Calculated properties

Task: estimate the DFT (PBEsol) result for CdCa2SeO6 (No. 225) (remark: doubtful).
Answer: hole effective mass (harmonic mean over directions) 1.164 m_0

Task: estimate the SevenNet-0 (machine-learned potential) result for InBa2P2 (No. 36) ((001) in-plane biaxial strain of +1%) (remark: doubtful: it relaxed to a cell whose proportions differ from the given one's by over 8%).
Answer: average volume per atom 32.5 Å3/atom

Task: estimate the PET-MAD-S 1.6 (machine-learned potential) result for TaZr4W5 (P4/mmm) (on the lattice of TaNb4W5).
Answer: B0 173 GPa

Q: What does HISS give for Li7Au3 (No. 12) (with the lattice vectors of Au3Ag7)?
A: The calculated band-gap energy is 0.00 eV.

Task: estimate the HSE06 hybrid DFT result for Ga2STe2 (No. 44) ((100) in-plane biaxial strain of -0.75%).
Answer: calculated Eg^dir 2.365 eV, strain energy per atom 0.933 meV atom⁻¹ and half-trace of the in-plane stress tensor (compression negative) -0.543 GPa

Task: estimate the MACE-MPA-0 (machine-learned potential) result for PtTlSbO6 (No. 149).
Answer: min. optical phonon freq. at Γ (imag. as negative) 79.72 cm^-1

Q: What does PET-OMat-S (machine-learned potential) give for Al2Fe9Ge (No. 164)?
A: The elastic constant C44 is 49.31 GPa, the Poisson's ratio νH in the Hill approximation is 0.318, the polycrystalline longitudinal sound velocity is 5.402 km/s, the shear sound speed (polycrystalline) is 2.789 km/s and the θD^el is 404.3 K.

Q: What does r2SCAN meta-GGA give for AuScMg (No. 189)?
A: The E_form is -0.66 eV per atom.

Q: What does PET-OMat-S (machine-learned potential) give for SnCaCl6 (No. 148) (with the lattice vectors of CaTiCl6)?
A: The elastic constant C44 is 18.49 GPa, the Poisson's ratio νH in the Hill approximation is 0.263, the polycrystalline longitudinal sound velocity is 3.660 km/s, the shear sound speed (polycrystalline) is 2.075 km/s and the θD^el is 229.8 K.

Q: What does r2SCAN meta-GGA give for CuTlSe (No. 194) (remark: doubtful: two programs disagree under PBEsol)?
A: The c-axis length is 9.731 Å.

Task: estimate the MACE-MPA-0 (machine-learned potential) result for RuGdGe2 (No. 11).
Answer: average volume per atom 19.8 Å3/atom

Task: estimate the HSE06 hybrid DFT result for GaFeTa2O8 (Cm).
Answer: total magnetic moment per atom 0.42 μB per atom

Task: estimate the DFT (PBEsol) result for SnIn2Ag2Sb (No. 160).
Answer: E_form 0.00 eV per atom

Task: estimate the TASK result for LaNaTl2F6 (No. 87) (remark: doubtful).
Answer: hole effective mass (harmonic mean over directions) 1.776 m_0

Task: estimate the DFT (PBEsol) result for Cu3PS4 (No. 121).
Answer: hole effective mass (harmonic mean over directions) 0.409 m_0

Task: estimate the DFT (PBEsol) result for ordered SnS0.2Te0.8 (No. 166) (under 6 GPa).
Answer: average volume per atom 26.7 Å3/atom

Task: estimate the r2SCAN meta-GGA result for Pt3Mo (No. 47).
Answer: average volume per atom 15.2 Å3/atom

Q: What does PET-OMat-S (machine-learned potential) give for Fe3Pd (Immm)?
A: The min. optical phonon freq. at Γ (imag. as negative) is 93.05 cm^-1.

Q: What does PET-OMat-S (machine-learned potential) give for Mn2HgC (R-3m) (remark: without LO-TO splitting)?
A: The maximum zone-center phonon frequency (no LO-TO splitting) is 598 cm^-1.

Task: estimate the PET-OMat-S (machine-learned potential) result for YCsCl2Br2 (No. 160) (remark: without LO-TO splitting).
Answer: maximum zone-center phonon frequency (no LO-TO splitting) 239 cm^-1

Q: What does DSH give for ScCuBe2Te4 (No. 39)?
A: The calculated band-gap energy is 2.13 eV.

Q: What does LDA+U give for AgCuFe2O4 (P-6m2)?
A: The total magnetic moment per atom is 1.25 μB per atom.

Task: estimate the HSE06 hybrid DFT result for Mn3NP (No. 63) (non-spin-polarized).
Answer: calculated band-gap energy 0.00 eV

Q: What does GAM give for Al2PdCaGe (No. 107)?
A: The density of electronic states g(E) within roughly 0.2 eV on either side of the Fermi level is 0.224 states/eV per atom.

Q: What does r2SCAN meta-GGA give for Y2W (I4/mmm)?
A: The calculated band-gap energy is 0.00 eV.

Task: estimate the DFT (PBEsol) result for 3R-CuLaO2.
Answer: conduction-band effective mass 0.73 m_0

Task: estimate the PET-OMAD-S (machine-learned potential) result for Rh5InAl4 (P4/mmm).
Answer: elastic constant C44 97.00 GPa, Poisson's ratio νH in the Hill approximation 0.292, polycrystalline longitudinal sound velocity 5.775 km/s, shear sound speed (polycrystalline) 3.131 km/s and θD^el 434.3 K

Task: estimate the PBEsol+U result for Sn2Mn2La (No. 139).
Answer: total magnetic moment per atom 0.00 μB per atom

Q: What does rSCAN give for AgF2H (R-3m) (+1% biaxial strain in the (0001) plane)?
A: The strain energy per atom is 0.046 meV atom⁻¹ and the half-trace of the in-plane stress tensor (compression negative) is 0.166 GPa.

Task: estimate the r2SCAN meta-GGA result for UGe3 (No. 221).
Answer: average volume per atom 18.3 Å3/atom
When it is measured, the volume is 18.60 Å³/atom (diffraction).

Q: What does PET-OMat-S (machine-learned potential) give for FeMn3Nb4 (No. 47)?
A: The average volume per atom is 14.5 Å3/atom.

Task: estimate the MACE-MPA-0 (machine-learned potential) result for CsB3S5 (No. 1) (+1.5% uniaxial deformation along [100]).
Answer: average volume per atom 24.5 Å3/atom